First-principles data

Compound  Space group  System  Method  Remark  Result  experimental value
hexagonal Nb₄GaC₂P  P-6m2  at 4.5 GPa  AM05  -  theoretical band gap 0.0 eV  -
tetragonal zinc cobalt selenide (ZnCoSe₂)  P-4m2  -  hybrid DFT (HSE06)  not the ground state; doubtful  theoretical band gap 1.1 eV  -
orthorhombic cadmium magnesium zinc telluride (CdMg₂ZnTe₄)  Pmm2  -  DFT (LDA)  -  CBM effective mass 0.12 m_e  -
PtFe4Ni3  C2  +1.5% uniaxial strain along [100]  DFT-PBEsol  -  mean atomic volume 12 Å³/atom  -
monoclinic cesium barium cadmium telluride (Cs₂BaCd₂Te₄)  C2/m  -  SevenNet-0 (machine-learned potential)  -  minimum optical phonon frequency ω_min at the Γ point (imaginary modes negative) 24.87 cm⁻¹  -
tetragonal ZnAl₂GeN₄  I-42m  -  DFT (r2SCAN)  -  mean atomic volume 11 Å³/atom  -
tetragonal molybdenum ruthenium silicide (MoRu₅Si₄)  P4/mmm  -  MACE-MPA-0 (machine-learned potential)  without LO-TO splitting  highest Γ-point phonon frequency 415 cm⁻¹  -
SrAu2ZnSn  C2  -  PET-OMat-S (machine-learned potential)  -  mean atomic volume 24 Å³/atom  -
rhombohedral Pb₃Hg₂SSe₄  R3m  -  PET-OMat-S (machine-learned potential)  -  mean atomic volume 27 Å³/atom  -
orthorhombic Zr₂Co₂Ni intermetallic  Immm  (001) plane strained biaxially by -1.6%  DFT (r2SCAN)  -  a 3.891 Å; cell parameter along the b axis 4.952 Å; cell parameter along the c axis 7.630 Å; crystallographic density Dx 8.109 g/cm3; mean nearest-neighbour distance 2.426 Å; smallest first-neighbour distance of cobalt 2.269 Å  -
chalcopyrite CuGaS₂  -  -  hybrid DFT (HSE06)  -  E_f -0.7 eV per atom  -
SrCaBi4O8  Cm  -  rev-vdW-DF2  -  strong-absorption onset (α = 10 μm⁻¹) 2.966 eV; reflectance at 589 nm 19.89 %; n(589 nm) 2.610; imaginary part of the refractive index at 589 nm 0.000; n(193 nm) 2.118; imaginary part of the refractive index at 193 nm 1.421  -
Ti6CoCu  I4/mmm  -  DFT (r2SCAN)  -  incompressibility 135 GPa  -
orthorhombic silver copper sulfide (AgCuS)  Cmcm  (001) plane strained biaxially by -2%  hybrid DFT (HSE06)  -  theoretical direct band gap 0.738 eV  unstrained AgCuS (room-temperature orthorhombic (beta), Cmc21): band gap = 0.9 eV (optical diffuse reflectance)
tetragonal potassium gold phosphide (KAu₂P)  I-42d  (001) plane strained biaxially by +1.5%  TPSS  doubtful  hole conductivity effective mass (directional harmonic mean) 0.300 m_e; E_strain 0.921 meV/atom; average in-plane normal stress (+ tensile, − compressive) 0.312 GPa  -
In7NAs6  R3m  +0.8% biaxial strain in the (0001) plane  DFT (r2SCAN)  -  mean atomic volume 27 Å³/atom  -
tetragonal scandium manganese copper carbide (Sc₂MnCuC)  P4/mmm  -  DFT (r2SCAN)  not the ground state; doubtful  mean atomic volume 16 Å³/atom  -
hexagonal titanium molybdenum carbide (Ti₂MoC₂)  P-6m2  -  PET-OMAD-S (machine-learned potential)  -  E_f -0.6 eV per atom  -
hexagonal manganese cobalt germanide (MnCoGe)  P6₃/mmc  -  DFT (LDA)  -  mean atomic volume 11 Å³/atom  -
Cs2BaSrTe2F2  P4mm  at 1.5 GPa  hybrid DFT (HSE06)  -  theoretical direct band gap 1.893 eV  -
C2P2O6S2  C2/c  at 6 GPa  rVV10  -  theoretical direct band gap 1.605 eV  -
orthorhombic BaSrCdLaTe₄  Imma  Imma-ordered, unlike-pair fraction 100%  r²SCAN+SOC  -  density of states within about 0.4 eV of the Fermi energy 0.575 states/eV per atom  -
Zr4AuCu  I422  -  EAM (force field)  -  minimum optical phonon frequency ω_min at the Γ point (imaginary modes negative) 59.75 cm⁻¹  -
hexagonal GeSb₄Te₇  P-3m1  -  r²SCAN+rVV10  -  a 4.275 Å; cell parameter along the c axis 24.09 Å; crystallographic density Dx 6.326 g/cm3; mean nearest-neighbour distance 3.010 Å; smallest first-neighbour distance of tellurium 2.983 Å; longest Te bond length in the first coordination shell 3.178 Å  a = 4.21, c = 23.65 Å (hexagonal), density = 6.503 g/cm³ (trigonal, calculated from lattice parameters)
W5Mo  P4/mmm  -  rMS-RPBEl  -  mean atomic volume 16 Å³/atom  -
Na2LiSbS4  C2  -  DFT (r2SCAN)  doubtful: it includes the strain energy of another functional's geometry  configurational energy relative to the ordered I-4 structure containing 100% unlike pairs 45.03 meV/atom  -
L12 Ni₃In  -  -  OFR2  -  density of states within about 0.2 eV of the Fermi energy 0.852 states/eV per atom; mean magnitude of the group velocity on the Fermi surface 2.602 10⁵ m/s; spin polarization around the Fermi energy -58.78 %; largest single-site spin moment (m_max) 0.279 μ_B  -
orthorhombic barium copper palladium silicide (Ba₄CuPdSi₆)  Fmm2  -  DFT (r2SCAN)  -  incompressibility 60 GPa  -
TiPtAg2  P21/m  on the lattice of TiPtCo2  DFT-PBEsol  -  theoretical band gap 0.0 eV  -
rhombohedral RbBrF₂  R-3m  -  MGGAC  -  CBM effective mass 1.13 m_e  -
cubic cesium lithium scandium chloride (Cs₂LiScCl₆)  Fm-3m  -  optPBE-vdW  -  mean atomic volume 28 Å³/atom  Cs2LiScCl6 (R-3m): volume = 27.66 Å³/atom (diffraction)
C18H8N4Te2  C2/m  -  HSE06+D3(BJ)  -  density of states within about 0.4 eV of the Fermi energy 0.063 states/eV per atom  -